DFT results

At the r2SCAN meta-GGA level, In2Sc2S (space group R-3m, No. 166) shows a DOS near EF (about ±0.2 eV) of 0.612 states/eV per atom.
At the DFT (PBEsol) level, InZnZr2 (space group P4/mmm, No. 123) shows a DOS near EF (about ±0.4 eV) of 0.803 states/eV per atom.
According to DFT (PBEsol), Al6IrRuFe4 (space group I4/mmm, No. 139) (remark: doubtful: the cell and its end members may not have kept one structure) has a mixing energy relative to Fe2IrAl3 and Fe2RuAl3 in the P4/mmm structure of -7.152 meV per atom.
At the HISS+SOC level, Pb3S2Se (space group C2/c, No. 15) ((001) in-plane biaxial strain of -2.4%) shows a computed band gap of 0.0 eV.
At the AM05+U level, VTl2F4 (space group I4/mmm) (remark: doubtful: so small a gap may close between the k-points) shows a computed band gap of 0.1 eV.
According to DFT (PBEsol), ordered ZnS0.4Se0.6 (space group Imm2, No. 44) (-2.4% strain applied along the [010] axis) has an energy relative to the unstrained structure of 3.352 meV per atom and a uniaxial stress (+ tensile, − compressive) of -2.138 GPa.
According to HSE06 hybrid DFT, potassium hexachlorostannate(IV) (space group P-3m1, No. 164) has a maximum phonon frequency at Γ (simulation cell) of 311.0 cm^-1.
According to r2SCAN meta-GGA, NbPtAg4 (space group F-43m) has an average volume per atom of 17 Å^3/atom.
At the PBEsol+DMFT level, V2ZrC2 (space group Immm, No. 71) (in the unit cell of ZrTa2C2) shows a maximum PM-phase persistent d-shell moment of 0.181 μB, a largest instantaneous d-shell magnetic moment of 1.793 μB and a QP mass enhancement of 1.227.
According to BEEF-vdW, MgIr2ZnGa2 (space group P-3m1) has an average volume per atom of 15 Å^3/atom.
At the PBEsol+D3 level, CuLa2LiO2S2 (space group P-4m2, No. 115) ((100) in-plane biaxial strain of -1.6%) shows an average volume per atom of 16 Å^3/atom.
According to PET-OMAD-S (machine-learned potential), wurtzite boron arsenide (space group P63mc, No. 186) has an average volume per atom of 14 Å^3/atom. Experiment gives BAs (F-43m) a volume of 13.63 Å³/atom (diffraction).